First-principles data

Ti2ZrNi4Sb4 (space group I-42m) by PET-OMat-S (machine-learned potential) → volume 19.2 Å³ per atom
LaCd5 (space group P6/mmm) by vdW-DF3-opt1 → volume 23.7 Å³ per atom
SnGeSi3 (space group R3m) by GFN1-xTB (tight binding) → volume 24.3 Å³ per atom
ordered Sc0.25Ga0.25Al0.5N (space group Pmm2) by r²SCAN → volume 11.6 Å³ per atom
LiNi2P2 (space group I4/mmm), +3% biaxial strain in the (001) plane by PBEsol → volume 13.1 Å³ per atom [experimental value: unstrained LiNi2P2 (I4/mmm): volume 13.04 Å³/atom (diffraction)]
BeHg3S2Se2 (space group Fmm2) by PET-MAD-S 1.6 (machine-learned potential) → volume 24.2 Å³ per atom
H4NF (space group P63mc), at 12 GPa by LDA → volume 6.9 Å³ per atom [experimental value: H4NF (P63mc) at ambient pressure: volume 10.17 Å³/atom (diffraction)]
MgCd2STe2 (space group P3m1) by PET-MAD-S 1.6 (machine-learned potential) → volume 30.9 Å³ per atom
KGaS3 (space group Cmc21) by BEEF-vdW → volume 28.3 Å³ per atom
SrMgCd5 (space group I-4m2) by PET-MAD-S 1.6 (machine-learned potential) → volume 23.6 Å³ per atom
ZrPdAuZn (space group F-43m) by PBEsol → volume 16.7 Å³ per atom
GaAl4Sb5 (space group I-4m2) by LDA → volume 28.3 Å³ per atom
Ta2WRh (space group Fm-3m) by vdW-DF-cx → volume 16.2 Å³ per atom
Ti3C2Si MAX phase by r²SCAN → volume 12.0 Å³ per atom [experimental value: volume 11.96 Å³/atom (diffraction)]
Mg2RhAl2In (space group C2/m) by PBEsol → volume 17.9 Å³ per atom
Cs2LiCdF6 (space group I4/mmm) by r²SCAN → volume 16.4 Å³ per atom
WC-type ruthenium monoboride, +1.2% biaxial strain in the (11-20) plane by HSE06 → volume 10.0 Å³ per atom
ordered W0.5Mo0.5Pt (space group P4/mmm) by r²SCAN → volume 15.2 Å³ per atom
Ga2AlBP4 (space group P3m1), +3% biaxial strain in the (10-10) plane by PBEsol → volume 18.8 Å³ per atom
CsRb2MgBr5 (space group Immm) by PBEsol → volume 36.1 Å³ per atom
ordered Mg0.75Zn0.25O (space group P4/mmm), -3% uniaxial strain along [100] by rigid-ion Morse (force field) → volume 9.3 Å³ per atom
Ba2SrO3 (space group P-3m1) by PET-MAD-S 1.6+D3(BJ) (machine-learned potential) → volume 19.6 Å³ per atom
fcc iridium by MEAM (force field) → volume 14.2 Å³ per atom [experimental value: volume 14.15 Å³/atom (diffraction)]
Au5Pb (space group R32) by r²SCAN → volume 19.2 Å³ per atom